Calculated properties

Crystal & Symmetry & System & Functional & Calculated energy gap [eV] & experimental value \\
\hline
Bi2TeO6 & P212121 & - & HSE06 & 3.76 & - \\
LaCuI4 & P4/nbm & - & DD-r2SCANH with spin-orbit coupling & 3.48 & - \\
SrB2O3F2 & P21/c & - & r²SCAN & 8.03 & - \\
MnUO4 & Imma & - & r2SCAN+U & 0.90 & - \\
Be2GeSiN4 & Pmn21 & - & evGW0 & 6.65 & - \\
ordered Sn0.75Ge0.25O2 & C2/c & - & HSE06 & 3.25 & - \\
Mo2(ClF6)(PF6)F12 & Fm-3m & - & optB86b-vdW & 0.00 & - \\
Hf6Sn2C & Fm-3m & - & PBEsol & 0.00 & - \\
SrBi2O6 & P-31m & start: r²SCAN & GW (G0W0@r2SCAN) & 3.31 & optical gap = 1.93 eV (diffuse reflectance) \\
Y3O3(OH)Se & R-3m & - & G0W0 with spin-orbit coupling & 3.85 & - \\
InPO4 & Imma & - & HSE06 & 5.08 & InPO4 (Cmcm): band gap = 3.8 eV \\
Fe5Al3B2 & P4/mbm & - & r²SCAN & 0.00 & - \\
BaTaO2N & Cmcm & - & HSE06 & 1.99 & BaTaO2N (cubic perovskite, Pm-3m): band gap = 1.8 eV (powder, diffuse reflectance) \\
Mg3Pt5B2 & P4/mbm & - & r²SCAN & 0.00 & - \\
MgCd2ZnSe4 & I-4 & - & HSE06 & 2.18 & - \\
Bi2CrO4(SeO4)2 & C2/c & - & HSE06 & 3.70 & - \\
Ba4Sr3O2(O2)5 & C2/m & - & HSE06 & 3.42 & - \\
Na3SbO3 & I-43m & - & HSE06 & 4.09 & - \\
Sn7Ge15IrO44(PO4) & P1 & - & r2SCANh & 1.88 & - \\
InAlO3 & C2/c & - & r²SCAN & 2.98 & - \\
Pt2In2Al & P-3m1 & - & r²SCAN & 0.00 & - \\
PtIn2Te2Se2 & P3m1 & - & HSE06 & 0.88 & - \\
BiMgTaO6 & P42nm & - & r2SCAN+rVV10 & 1.59 & - \\
Sr3GeO5 & P4/ncc & - & HSE06 & 4.63 & - \\
PtRuTe4 & P21/c & - & r2SCAN+rVV10 & 0.00 & - \\
P4O6 & P21/m & - & GW (G0W0@r2SCAN) & 6.29 & - \\
Y6O6(CN2)2Te & P-3m1 & - & DD-RSH-CAM with spin-orbit coupling & 1.75 & - \\
SnSe & Cmmm & - & r2SCAN+rVV10 & 0.00 & SnSe (orthorhombic (GeS-type, Pnma)): band gap = 0.99 eV (single crystal, 20 K, x-polarised optical absorption) \\
Zr5OsTe3 & Pnma & - & r²SCAN & 0.00 & - \\
Hf3Zr4Pd4 & P4/nmm & - & PBEsol & 0.00 & - \\
ScAl7P8 & P3m1 & - & HSE06 & 2.56 & - \\
Lu2Si2O7 & C2/m & - & G0W0 with spin-orbit coupling & 7.49 & optical gap = 7.15 eV (10 K, exciton peak in synchrotron VUV luminescence excitation) \\